Calculated properties

Calculations on Au2 La1 Li1 Zn2 (space group C2/m) with r²SCAN yield a computed band gap of 0.00 eV.

With HSE06, we obtain for ordered HgS0.25Se0.5Te0.25 (space group I-42m) a computed band gap of 0.00 eV.

With LDA, we obtain for ordered Sn0.5Ge0.5S0.5Se0.5 (space group Pm) a computed band gap of 0.34 eV.

With MS1, we obtain for tetragonal SiS2 (space group I-42d) (at 6 GPa) a computed band gap of 3.06 eV.

With r²SCAN, we obtain for ordered HgBeSe0.5Te1.5 (space group P3m1) (remark: doubtful: the gap is so narrow that the bands may be crossed or inverted) a computed band gap of 0.06 eV.

With HSE06, we obtain for Ca3SiO (space group Pnma) (at 4.5 GPa) a computed band gap of 0.50 eV. In experiments on Ca3SiO (Pnma) at ambient pressure, the band gap is 0.87 eV (powder, diffuse reflectance).

Calculations on Hf2 Se4 Te2 V1 (space group C2/m) (external pressure of 6 GPa) with v2-sregTM yield a computed band gap of 0.00 eV.

With rMS-RPBEl, we obtain for Cr7 Ga1 (space group I4/mmm) a computed band gap of 0.00 eV.

Calculations on ordered MgW0.5Mo0.5 (space group P4mm) with BEEF-vdW yield a computed band gap of 0.00 eV.

With HSE06, we obtain for In2GaAlN4 (space group Imm2) (+2% biaxial strain in the (001) plane) a computed band gap of 1.37 eV.

Calculations on Mg2Ta3O8 (space group C2/m) with WC (remark: doubtful: a missing or small moment may come from starting with too little spin, or none) yield a computed band gap of 0.00 eV.

With HSEsol, we obtain for Ba4 O12 Ru1 Sn2 Ti1 (space group R-3m) a computed band gap of 2.18 eV.

Calculations on In3 Pd2 Pt1 Ti3 (space group P-62m) (+3.6% [0001] uniaxial strain, lateral dimensions fixed) with HSE06 yield a computed band gap of 0.00 eV.

With LDA, we obtain for Ag2 As1 Mn2 S6 (space group C2/m) (spin polarization neglected) a computed band gap of 0.00 eV.

With r²SCAN50, we obtain for MgBeMn2Te4 (space group Cm) a computed band gap of 4.91 eV.

With HSE06, we obtain for F5 K1 Mn1 Rb1 (space group Pmmm) a computed band gap of 3.00 eV.

With HSEsol, we obtain for Ag2 Ga1 Zr1 (space group Fm-3m) a computed band gap of 0.00 eV.

With LDA, we obtain for Ti3Pd2PtGe2Si (space group Amm2) (+3% uniaxial strain along [001]) a computed band gap of 0.00 eV.

Calculations on Ag1 Bi1 (space group Cmcm) with PBEsol yield a computed band gap of 0.00 eV. Experimentally, Ag1 Bi1 (phase not stated) has a band gap of 0 eV (a metal, no gap).

Calculations on Ag1 S1 Te1 Y1 (space group R-3m) (lattice fixed to that of YAuSTe) with HSE06 yield a computed band gap of 1.42 eV.

Calculations on Ag2 Ba1 Cu1 In1 (space group I4mm) (-1.5% [001] uniaxial strain) with r²SCAN yield a computed band gap of 0.00 eV.

Calculations on zirconium oxide (space group Pca21) (ε_biax = +3% in the (010) plane, all other strains zero) with LDA yield a computed band gap of 3.87 eV. Experimentally, unstrained ZrO2 (phase not stated) has a band gap of 5.8 eV (indirect).

With HSE06, we obtain for cubic perovskite AlBiO3 (space group Pm-3m) a computed band gap of 2.81 eV.

Calculations on Mo1 S4 Se2 Ti2 (space group Cm) with rev-vdW-DF2 yield a computed band gap of 0.00 eV.

With r²SCAN+rVV10, we obtain for rutile stannic oxide (space group P42/mnm) (+1.6% [110] uniaxial strain, lateral dimensions fixed) a computed band gap of 1.66 eV. As measured, unstrained SnO2 (rutile, P42/mnm) has a band gap of 3.5 eV.

Calculations on Ca2SbI (space group P3m1) (on the lattice of Ca2BiI) with SCAN yield a computed band gap of 2.00 eV.

With HSE06+D3(BJ), we obtain for C6 F8 O4 (space group P-1) (external pressure of 3 GPa) a computed band gap of 4.37 eV.

With r²SCAN+D3(BJ), we obtain for ordered TaW0.5Mo0.5Se4 (space group P-6m2) (-1.6% [11-20] uniaxial strain) a computed band gap of 0.00 eV.

With HSE12, we obtain for brannerite-type ZnV2O6 (space group C2/m) (+2% uniaxial strain along [001], other dimensions held) a computed band gap of 4.14 eV. Experimentally, unstrained ZnV2O6 (C2/m) has a band gap of 2.09 eV (powder, diffuse reflectance).

With PBEsol, we obtain for Cu6 Sn1 (space group R-3m) a computed band gap of 0.00 eV.

With HSE12s, we obtain for Mo1 Re4 Ta2 (space group C2/m) a computed band gap of 0.00 eV.

With CAM-B3LYP, we obtain for Br2 I1 Pb1 (space group C2/m) a computed band gap of 3.95 eV.